First-principles data

[PBEsol] α-tin (Fd-3m): cell volume per atom = 37 Å^3/atom [expt.: volume = 34.19 Å³/atom (diffraction)]
[PET-OMat-S (machine-learned potential)] HfZr7C3N5 (Cm): cell volume per atom = 12 Å^3/atom
[SevenNet-0 (machine-learned potential)] delafossite AgInO2 (R-3m): cell volume per atom = 15 Å^3/atom [expt.: volume = 14.63 Å³/atom (diffraction)]
[SevenNet-0 (machine-learned potential)] Cu3Sn (P63/mmc): cell volume per atom = 14 Å^3/atom [expt.: Cu3Sn (Cmcm): volume = 14.29 Å³/atom (293 K, diffraction)]
[rev-vdW-DF2] ordered W0.5Mo0.5O3 (Pm): cell volume per atom = 13 Å^3/atom
[PBE] face-centered cubic copper: cell volume per atom = 12 Å^3/atom [expt.: volume = 11.79 Å³/atom (293 K, diffraction)]
[SevenNet-l3i5 (machine-learned potential)] silicon ditelluride (I-42d): cell volume per atom = 36 Å^3/atom
[PET-OMat-S (machine-learned potential)] TaSiC2 (R3m): cell volume per atom = 12 Å^3/atom
[PBEsol] PbGeC2 (P3m1): cell volume per atom = 15 Å^3/atom
[PBE] cadmium tin phosphide chalcopyrite: cell volume per atom = 26 Å^3/atom
[PBE+D3(BJ)] CdSn5O6 (Pm): cell volume per atom = 17 Å^3/atom
[PBE+D3(BJ)] VTeSe (P3m1): cell volume per atom = 21 Å^3/atom
[PBE+D3(BJ)] In2GaAlSb3As (Amm2): cell volume per atom = 31 Å^3/atom
[r²SCAN] Cs2AuCuO2 (C2/m): cell volume per atom = 28 Å^3/atom
[PBEsol] CaBi2O6 (Pmn21): cell volume per atom = 14 Å^3/atom
[PET-OMAD-S (machine-learned potential)] indium bismuthide (P63/mmc) (remark: doubtful: it relaxed to a cell whose proportions differ from the given one's by over 8%): cell volume per atom = 30 Å^3/atom [expt.: InBi (P4/nmm): volume = 29.88 Å³/atom (diffraction)]
[SevenNet-l3i5 (machine-learned potential)] HfVSi4 (Amm2): cell volume per atom = 15 Å^3/atom
[PET-OMAD-S (machine-learned potential)] Te2Se (P1): cell volume per atom = 28 Å^3/atom
[LDA] YSn3 (Pm-3m): cell volume per atom = 24 Å^3/atom
[PET-MAD-S 1.6 (machine-learned potential)] α-magnesium: cell volume per atom = 23 Å^3/atom [expt.: volume = 23.79 Å³/atom (diffraction)]
[PET-MAD-S 1.6 (machine-learned potential)] PtPdGeSi (Pmn21): cell volume per atom = 16 Å^3/atom
[PBEsol] ordered PbAl0.5Ga1.5O4 (P1): cell volume per atom = 15 Å^3/atom
[PBEsol] stannite copper cadmium germanium selenide (I-42m): cell volume per atom = 23 Å^3/atom
[PBE] corundum-type indium oxide: cell volume per atom = 13 Å^3/atom [expt.: volume = 12.61 Å³/atom (diffraction)]
[PBEsol] IrPtRh4Co6 (P1): cell volume per atom = 12 Å^3/atom
[LDA] In3AlGaN2As3 (Cm): cell volume per atom = 20 Å^3/atom
[PBE] carbon (Fd-3m): cell volume per atom = 6 Å^3/atom [expt.: volume = 5.67 Å³/atom (diffraction)]
[PBE] fcc aluminum: cell volume per atom = 16 Å^3/atom [expt.: volume = 16.41 Å³/atom (diffraction)]
[rigid-ion Morse (force field)] strontium zirconate (Pnma): cell volume per atom = 14 Å^3/atom [expt.: volume = 13.79 Å³/atom (diffraction)]
[LDA] Sr2CuO4 (I4/mmm): cell volume per atom = 12 Å^3/atom
[PBEsol] Cs2PdI2Br4 (I4/mmm): cell volume per atom = 34 Å^3/atom [expt.: volume = 36.38 Å³/atom (diffraction)]
[r2SCAN+D3(BJ)] tolbachite (CuCl2) (C2/m): cell volume per atom = 21 Å^3/atom [expt.: volume = 21.92 Å³/atom (diffraction)]